DFT results

Task: estimate the r2SCAN result for hexagonal BaPd<sub>3</sub>Sn<sub>2</sub> [#183].
Answer: Ba-5d N(E<sub>F</sub>) per eV per Ba atom 0.45, Pd-4d N(E<sub>F</sub>) per eV per Pd atom 0.17, Sn-5s N(E<sub>F</sub>) per eV per Sn atom 0.082 and Sn-5p N(E<sub>F</sub>) per eV per Sn atom 0.39

Task: estimate the r²SCAN+rVV10 result for rhombohedral Sb<sub>4</sub>Te<sub>3</sub> [#166].
Answer: atomic volume 32.2 Å³ per atom
In the lab, Sb4Te3 (R-3m) shows a volume of 31.50 Å³/atom (293 K, diffraction).

Task: estimate the r²SCAN+rVV10 result for Rb2NiFeS4 [Fddd].
Answer: atomic volume 25.5 Å³ per atom

Task: estimate the r²SCAN+rVV10 shifted to the HSE06 gap result for K3NdTb2S6 [C2/m].
Answer: refractive index in the long-wavelength limit 2.17, ε<sub>inf</sub> 4.69, optical constant n at 589 nm 2.27, long-wavelength birefringence 0.112, birefringence value (Δn) at λ = 589 nm 0.141 and reciprocal dispersive power 15

Q: What does r2SCAN give for monoclinic KErP<sub>4</sub>O<sub>12</sub> [#4]?
A: The EFG V<sub>zz</sub> (K) is 2.57 ×10²¹ V/m², the EFG asymmetry parameter η at the K site is 0.76, the magnitude of e²qQ/h at the K site is 3.75 MHz and the highest NQR transition frequency for K is 2.04 MHz.

Q: What does r2SCAN give for NaMnO4 [P21/c]?
A: The atomic volume is 14.0 Å³ per atom.

Q: What does r²SCAN+rVV10 shifted to the HSE06 gap give for rhombohedral Tl<sub>4</sub>Ce<sub>3</sub>YS<sub>8</sub> [#166]?
A: The refractive index in the long-wavelength limit is 2.38, the ε<sub>inf</sub> is 5.68, the optical constant n at 589 nm is 2.50, the long-wavelength birefringence is 0.013, the birefringence value (Δn) at λ = 589 nm is 0.003 and the energy at which direct absorption first reaches 1 per micrometre is 2.51 eV.

Q: What does r2SCAN give for tetragonal Nb<sub>4</sub>N<sub>5</sub> [#87]?
A: The imaginary part of the dielectric constant due to interband transitions at 0.5 eV is 1.1, the imaginary part of the dielectric constant due to interband transitions at 0.75 eV is 6.7, the imaginary part of the dielectric constant due to interband transitions at 1 eV is 14, the imaginary part of the dielectric constant due to interband transitions at 1.25 eV is 25, the imaginary part of the dielectric constant due to interband transitions at 1.5 eV is 30 and the imaginary part of the dielectric constant due to interband transitions at 2 eV is 23.